Computed values

Crystal	Symmetry	System	Method	Remark	Highest-frequency Γ mode without LO–TO splitting [cm^-1]	expt.
tungstenite (tungsten disulphide)	P63/mmc, hexagonal	-	rev-vdW-DF2	without LO-TO splitting	430	highest zone-centre phonon 438 cm⁻¹ (at 300 K, by infrared reflectance, on a pressed pellet)
trigonal CSi3	P3m1, trigonal	-	r²SCAN	without LO-TO splitting	765	-
tetragonal AlKS2	I-4m2, tetragonal	-	PET-MAD-S 1.6 (machine-learned potential)	without LO-TO splitting	491	-
cubic GaOsMoLi	F-43m, cubic	on the lattice of LiMoOsAl	HSE	without LO-TO splitting	457	-
RbK4AuSb2	R-3m	-	SevenNet-0+D3(BJ) (machine-learned potential)	without LO-TO splitting	169	-
tetragonal SnAg2MgSe4	P-42m, tetragonal	-	r²SCAN	without LO-TO splitting	286	-
CsCl-type CoSi	Pm-3m	+1% uniaxial strain along [001], other dimensions held	PET-OMat-S (machine-learned potential)	without LO-TO splitting	259	unstrained CoSi (B20 cubic, P213): highest zone-centre phonon 423.4 cm⁻¹ (single crystal, 40 K, inelastic neutron scattering)
hexagonal BiTiS2	P-6m2, hexagonal	on the lattice of TiBiSe2	PET-OMat-S (machine-learned potential)	without LO-TO splitting	335	-
RbOsF6	R-3m	-	HSE	without LO-TO splitting	695	-
tetragonal Cu2SrO2	I41/amd, tetragonal	+2% uniaxial strain along [001], other dimensions held	r²SCAN	without LO-TO splitting	585	-
monoclinic Naples yellow	C2/m, monoclinic	-	HSE	without LO-TO splitting	817	-
monoclinic Al3InN2As2	Cm, monoclinic	-	GGA-PBEsol	without LO-TO splitting	552	-